{"compound": "NaTiSe2", "space_group": "R-3m", "method": "r2SCAN", "free-carrier plasma frequency [eV]": 1.43, "Fermi velocity vF (rms) [×10⁵ m/s]": 2.46, "ρλ [×10⁻¹⁶ Ω m²]": 60.3, "minimum plasma frequency [eV]": 0.04, "largest principal value of ωp [eV]": 1.76, "best-axis ρλ [×10⁻¹⁶ Ω m²]": 40.2}
{"compound": "Rb3KSb2O5", "space_group": "Cm", "method": "r2SCAN", "⟨V_Bader⟩(Rb) [Å³]": 27.3, "⟨V_Bader⟩(K) [Å³]": 21.2, "⟨V_Bader⟩(Sb) [Å³]": 29.4, "⟨V_Bader⟩(O) [Å³]": 18.9}
{"compound": "La5Si3", "space_group": "P63/mcm", "method": "r2SCAN", "net magnetization [μB/atom]": 0.30}
{"compound": "VCo7", "space_group": "P-6m2", "method": "r2SCAN", "shortest Co–Co distance [Å]": 2.45, "shortest V–Co bond length [Å]": 2.49}
{"compound": "Y2FeGaC", "space_group": "P4/mmm", "method": "r2SCAN", "Ga 4p electron count per atom (filled states)": 2.4, "EF-referenced center of mass of the occupied Ga 4p partial DOS [eV]": -1.71, "C 2p electron count per atom (filled states)": 3.5, "EF-referenced center of mass of the occupied C 2p partial DOS [eV]": -3.03}
{"compound": "Na3Mn2NpS6", "space_group": "C2/m", "method": "r2SCAN", "shortest Mn–S bond length [Å]": 2.50, "shortest Np–S bond length [Å]": 2.66, "shortest Na–S bond length [Å]": 2.78}
{"compound": "Ag2Ni3Cl8", "space_group": "C2/m", "method": "r2SCAN+U", "energy separation to the next valence band of the same spin [eV]": 0.02}
{"compound": "Y2Sc2Ge2N", "space_group": "I4/mmm", "method": "r2SCAN", "remark": "metallic, and in good metals electrons carry most of the heat", "electronic thermal conductivity κe at 300 K estimated using the Wiedemann-Franz law [W m-1 K-1]": 6.6, "B/G ratio": 1.50, "longitudinal wave velocity [km s⁻¹]": 6.09, "shear wave velocity [km s⁻¹]": 3.61, "mean sound speed [km s⁻¹]": 4.00, "ΘD [K]": 439, "κ_min [W m-1 K-1]": 1.0}
{"compound": "MgIr3Si7", "space_group": "R-3c", "measured": "volume = 14.82 Å³/atom (294 K, diffraction)", "method": "r2SCAN", "average volume per atom [A^3/atom]": 14.8}
{"compound": "Ca3Pt8Bi", "space_group": "R3m", "method": "r2SCAN", "L* (CIELAB colour)": 79, "colour parameter a*": 0.00, "b*": 1, "C*": 1}
{"compound": "RhIr4", "space_group": "I4/m", "method": "r2SCAN", "elastic tensor component C11 [GPa]": 626, "elastic tensor component C12 [GPa]": 213, "elastic tensor component C13 [GPa]": 242, "elastic tensor component C33 [GPa]": 598, "elastic tensor component C44 [GPa]": 262, "elastic tensor component C66 [GPa]": 229}
{"compound": "La4InSi3", "space_group": "Pmm2", "method": "r2SCAN", "calculated bandgap [eV]": 0.00}
{"compound": "Mn2Ga2Sn", "space_group": "C2/m", "method": "r2SCAN", "net magnetization [μB/atom]": 0.00}
{"compound": "La2Ni3ZnGa4", "space_group": "P-4m2", "method": "r2SCAN", "real permittivity ε′ at 633 nm": -6.8, "optical dielectric constant (imaginary part, 633 nm)": 14}
{"compound": "ZnPdF6", "space_group": "R-3", "method": "r2SCAN", "main component Vzz of the EFG tensor at Zn [×10²¹ V/m²]": -0.89, "EFG asymmetry (Zn)": 0.00, "magnitude of the Zn quadrupole coupling constant [MHz]": 2.61, "frequency of the uppermost Zn NQR line [MHz]": 0.784, "main component Vzz of the EFG tensor at F [×10²¹ V/m²]": 22.9, "EFG asymmetry (F)": 0.22}
{"compound": "MnRh5S", "space_group": "P4/mmm", "method": "r2SCAN", "free-carrier plasma frequency [eV]": 4.57, "Fermi velocity vF (rms) [×10⁵ m/s]": 3.88, "ρλ [×10⁻¹⁶ Ω m²]": 10.3, "minimum plasma frequency [eV]": 4.50, "largest principal value of ωp [eV]": 4.60, "best-axis ρλ [×10⁻¹⁶ Ω m²]": 10.2}
{"compound": "Sc2MgFeC", "space_group": "P4/mmm", "method": "r2SCAN", "real permittivity ε′ at 633 nm": 2.5, "optical dielectric constant (imaginary part, 633 nm)": 17}
{"compound": "Na3DyTm2Te6", "space_group": "C2/m", "method": "r2SCAN+rVV10", "shortest Tm–Te bond length [Å]": 3.04, "shortest Dy–Te bond length [Å]": 3.07, "shortest Na–Te bond length [Å]": 3.18}
{"compound": "Cs2Tl2Sb", "space_group": "C2/c", "method": "r2SCAN+rVV10", "average partial charge on cesium by Bader partitioning [e]": 0.68, "average partial charge on thallium by Bader partitioning [e]": -0.22, "average partial charge on antimony by Bader partitioning [e]": -0.92}
{"compound": "Sc2VGaN", "space_group": "P4/mmm", "method": "r2SCAN", "ΔEf [eV per atom]": -1.10}
{"compound": "La2Pt3Ga5", "space_group": "Ibam", "method": "r2SCAN", "ΔEf [eV per atom]": -1.02}
{"compound": "TlGd2CuS4", "space_group": "Cmcm", "method": "HSE06", "calculated bandgap [eV]": 1.73}
{"compound": "Na2CeSnBr8", "space_group": "P2/m", "method": "r2SCAN+rVV10", "cerium 5d density of states at the Fermi energy per eV per cerium atom": 0.14, "cerium 4f density of states at the Fermi energy per eV per cerium atom": 5.07, "tin 5s density of states at the Fermi energy per eV per tin atom": 1.09, "tin 5p density of states at the Fermi energy per eV per tin atom": 0.013, "bromine 4p density of states at the Fermi energy per eV per bromine atom": 0.26}
{"compound": "Ba2LaAl2Sb4", "space_group": "C2/m", "method": "r2SCAN+rVV10", "free-carrier plasma frequency [eV]": 2.38, "Fermi velocity vF (rms) [×10⁵ m/s]": 3.95, "ρλ [×10⁻¹⁶ Ω m²]": 42.2, "minimum plasma frequency [eV]": 1.29, "largest principal value of ωp [eV]": 3.51, "best-axis ρλ [×10⁻¹⁶ Ω m²]": 24.3}